{"formula": "Ba2TlSbO6", "sg": "R-3", "xc": "DFT (PBEsol)", "remark": "doubtful", "mean electronic relative permittivity": 6.135, "long-wavelength refractive index (mean over directions)": 2.477}
{"formula": "Na2Ba2UO2S4", "sg": "P-1", "case": "+4.5% biaxial strain in the (001) plane", "xc": "EV93", "mean electronic relative permittivity": 4.534, "long-wavelength refractive index (mean over directions)": 2.129}
{"formula": "BaCdAsF", "sg": "P4/nmm", "case": "under uniaxial strain of +0.75% in the [001] direction", "xc": "DFT (PBEsol)", "remark": "doubtful", "mean electronic relative permittivity": 8.593, "long-wavelength refractive index (mean over directions)": 2.931}
{"formula": "BaTiSe3", "sg": "P3m1", "case": "+4.5% shear strain between [0001] and [11-20]", "experiment": "unstrained BaTiSe3 (P31c): refractive index 4.1 (along c, polarised FTIR with ellipsometry)", "xc": "DFT (PBEsol)", "remark": "doubtful", "mean electronic relative permittivity": 15.82, "long-wavelength refractive index (mean over directions)": 3.978}
{"formula": "Li2CdSiSe2Te2", "sg": "Fmm2", "xc": "DFT (PBEsol)", "remark": "doubtful", "mean electronic relative permittivity": 6.771, "long-wavelength refractive index (mean over directions)": 2.602}
{"formula": "NaMg3CdP3", "sg": "Pmm2", "xc": "DFT (PBEsol)", "remark": "doubtful", "mean electronic relative permittivity": 8.734, "long-wavelength refractive index (mean over directions)": 2.955}
{"formula": "radium palladium chloride (RaPdCl6)", "sg": "R-3m", "xc": "DFT (PBEsol)", "remark": "doubtful", "mean electronic relative permittivity": 6.273, "long-wavelength refractive index (mean over directions)": 2.505}
{"formula": "SrGeCl6", "sg": "R-3m", "xc": "SOGGA", "remark": "doubtful: it relaxed to a cell whose proportions differ from the given one's by over 8%", "mean electronic relative permittivity": 3.018, "long-wavelength refractive index (mean over directions)": 1.737}
{"formula": "B3 magnesium telluride", "case": "-0.5% (110) biaxial strain", "xc": "DFT (PBEsol)", "mean electronic relative permittivity": 5.585, "long-wavelength refractive index (mean over directions)": 2.363}
{"formula": "CsRbBrI", "sg": "P4/mmm", "case": "under uniaxial strain of -3% in the [100] direction", "xc": "AM05", "mean electronic relative permittivity": 2.704, "long-wavelength refractive index (mean over directions)": 1.644}
{"formula": "Sr2SnGeP4", "sg": "I-4", "xc": "DFT (PBEsol)", "remark": "doubtful", "mean electronic relative permittivity": 10.73, "long-wavelength refractive index (mean over directions)": 3.276}
{"formula": "CuAgAsO3", "sg": "Pc", "xc": "DFT (PBEsol)", "remark": "doubtful", "mean electronic relative permittivity": 7.448, "long-wavelength refractive index (mean over directions)": 2.729}